Simulation summary

Formula; Symmetry; System; Functional; Mean atomic volume [Å^3/atom]; experiment
HfMn6Sn6; P6/mmm; -0.75% biaxial strain in the (0001) plane; DFT-PBE; 17.2; -
MgZnTi2O6; R3; -; PET-OMat-S (machine-learned potential); 10.6; -
calcite-type InBO3; -; -4.5% (10-10) biaxial strain; DFT-PBEsol; 10.0; unstrained InBO3 (R-3c): volume = 10.36 Å³/atom (296 K, diffraction)
Co2InSb; P21; -; MACE-MPA-0 (machine-learned potential); 15.8; -
ScInN2; P4/mmm; +1.2% uniaxial strain along [110]; DFT (r2SCAN); 12.1; -
Mg4Zn3O7; R-3m; +1.2% (0001) biaxial strain; DFT (r2SCAN); 9.6; -
Ta2Cr3NbC6; Pmmm; ε_[010] = +1.5%, uniaxial; PET-OMat-S (machine-learned potential); 10.4; -
CuSiN2; P-6m2; -; DFT (LDA); 10.3; -
cubic Laves phase YAl2; -; -1% (001) biaxial strain; PW91; 20.0; -
19H-SiC; -; -; DFT-PBE; 10.5; volume = 10.34 Å³/atom (diffraction)
Si2CGe; Pmm2; -; DFT-PBEsol; 15.6; -
Cs2FeGaS4; C2; -3% (001) biaxial strain; SevenNet-l3i5 (machine-learned potential); 30.7; -
Mg3Zn3W2N8; Pm; +1.5% biaxial strain in the (001) plane; DFT-PBEsol; 12.7; -
Lu2Ni12P7; P-6; +4.5% (0001) biaxial strain; PET-OMAD-S (machine-learned potential); 12.3; -
PbSnCTe; R3m; ε_[11-20] = +3%, uniaxial; rev-vdW-DF2; 25.3; -
Sc3LaB; Pm-3m; -; DFT (LDA); 21.3; -
In2AsSb; P-4m2; -; DFT (LDA); 23.9; -
Pt3Pd3GeSi2; Amm2; +2.4% (001) biaxial strain; PET-OMat-S (machine-learned potential); 15.1; -
Li6O2ClBr; P4/mmm; ε_[001] = +3.6%, uniaxial; PBEsol+D3(BJ); 11.6; -
WN; P63/mmc; -; SevenNet-0 (machine-learned potential); 10.3; WN (P-6m2): volume = 10.23 Å³/atom (diffraction)
Au3In2; P-3m1; +1% biaxial strain in the (0001) plane; DFT (r2SCAN); 21.5; -
MgB2HfO6; R-3; -; DFT-PBE; 10.1; -
HgZnSTe; P3m1; -; Stillinger-Weber (force field); 26.0; -
PbSnO2; P4mm; -; r²SCAN+rVV10; 18.2; -
ordered Sn0.5Ge0.5O2; I41md; -; DFT-PBE; 11.1; -
Mg2TiGeO6; R3; -; PET-OMAD-S (machine-learned potential); 10.0; -
MnBiS2Cl; C2/m; +3% (001) biaxial strain; SevenNet-0 (machine-learned potential); 23.8; unstrained MnBiS2Cl (Pnma): volume = 22.68 Å³/atom (diffraction)
NbMo3Se8; P-6m2; -; PBE+D3(BJ); 20.1; -
Y2AsPS8; I-4m2; -; SevenNet-l3i5 (machine-learned potential); 25.5; -
RuPdNi2Ge4; Pm; -; DFT-PBE; 14.8; -
Fe3Ag3Sb2; P4mm; -; DFT-PBEsol; 16.1; -
delafossite LuAgO2; -; ε_[11-20] = +1%, uniaxial; DFT-PBEsol; 15.5; -